First-principles data

When La2ZnSi3 (P-6m2) is calculated with r²SCAN, the theoretical band-gap energy is 0.00 eV. When K$_2$PuTiTe$_4$ (P2/m, monoclinic) is calculated with HSE, the theoretical band-gap energy is 0.92 eV. When BaAmVO4 (I4mm) is calculated with r2SCAN+U, the theoretical band-gap energy is 0.00 eV. When Sr$_2$V(BO$_3$)$_2$ (R-3m, rhombohedral) is calculated with r2SCAN+U, the theoretical band-gap energy is 2.20 eV. When C$_3$H$_{12}$F$_3$N (Pnma, orthorhombic) is calculated with HSE, the theoretical band-gap energy is 9.46 eV. When Nb$_2$Ni$_2$Al (Cmmm, orthorhombic) is calculated with r²SCAN, the theoretical band-gap energy is 0.00 eV. We ran r2SCAN+rVV10 on CsMnPuS$_3$ (Cmcm, orthorhombic) and found that its theoretical band-gap energy is 0.57 eV. When C$_{20}$H$_{12}$N$_4$NiS$_8$ (P-1, triclinic) is calculated with HSE, the theoretical band-gap energy is 0.55 eV. We ran HSE on Rb$_2$CoBr$_5$ (Pmmm, orthorhombic) and found that its theoretical band-gap energy is 0.00 eV. We ran HSE on K2Al2H2O3 (C2/m) and found that its theoretical band-gap energy is 6.21 eV. We ran r²SCAN on CsOsC3O3Cl3 (P21/c) and found that its theoretical band-gap energy is 4.16 eV. When La$_2$Pd$_4$Sb$_3$P (P-4m2, tetragonal) is calculated with HSE, the theoretical band-gap energy is 0.00 eV. We ran HSE on K$_3$CeBr$_7$ (Cm, monoclinic) and found that its theoretical band-gap energy is 1.54 eV. When SrLaI$_5$ (P2$_1$/m, monoclinic) is calculated with r2SCAN+rVV10, the theoretical band-gap energy is 2.53 eV. When PbPaCl$_6$ (C2/m, monoclinic) is calculated with HSE, the theoretical band-gap energy is 3.08 eV. We ran HSE on BaS$_4$O$_{13}$ (C2/c, monoclinic) and found that its theoretical band-gap energy is 7.05 eV. When PbScPuO$_6$ (P-31c, trigonal) is calculated with HSE, the theoretical band-gap energy is 2.39 eV. We ran HSE on C$_8$H$_9$BrOS (P-1, triclinic) and found that its theoretical band-gap energy is 4.28 eV. When Rb2MnBr4 (I4/mmm) is calculated with HSE, the theoretical band-gap energy is 4.62 eV. We ran r²SCAN on Li$_3$Dy$_2$ErS$_6$ (C2/m, monoclinic) (remark: 4f levels left out) and found that its theoretical band-gap energy is 2.35 eV. When SrTaO$_3$ (Imma, orthorhombic) is calculated with HSE, the theoretical band-gap energy is 0.00 eV. We ran HSE on (CH$_3$NH$_3$)$_2$AgRuCl$_6$ (P-1, triclinic) and found that its theoretical band-gap energy is 2.11 eV. We ran r2SCAN+rVV10 on C$_{12}$H$_{12}$CoN$_2$O$_6$V$_2$ (P-1, triclinic) and found that its theoretical band-gap energy is 1.43 eV. When Hg$_{11}$Ga$_4$P$_4$Cl$_{16}$ (C2/m, monoclinic) is calculated with HSE, the theoretical band-gap energy is 2.71 eV. When CuMnO$_3$ (P-1, triclinic) is calculated with HSE, the theoretical band-gap energy is 2.32 eV. We ran HSE on TlReBr$_6$ (C2/c, monoclinic) and found that its theoretical band-gap energy is 0.00 eV. When BiTeSe$_3$ (P2$_1$/m, monoclinic) is calculated with HSE, the theoretical band-gap energy is 0.00 eV. We ran HSE on MgZrIrIn (F-43m) and found that its theoretical band-gap energy is 1.11 eV. As measured, CuAlBr2Cl2 (alloy, P-42c) has an optical gap of 4.39 eV (diffuse reflectance onset). We ran HSE on CuAlBr$_2$Cl$_2$ (C2, monoclinic) and found that its theoretical band-gap energy is 4.38 eV. When SrCu3Hf4O12 (Im-3) is calculated with r2SCAN+U, the theoretical band-gap energy is 2.23 eV. Measurements on NaCl (Fm-3m) find a band gap of 8.8 eV (single crystal, approximate, from Wannier-Mott exciton series limit). When rock-salt NaCl (Fm-3m, cubic) is calculated with HSE, the theoretical band-gap energy is 6.56 eV. We ran r²SCAN on Pt4Zn4Ga3 (Immm) and found that its theoretical band-gap energy is 0.00 eV.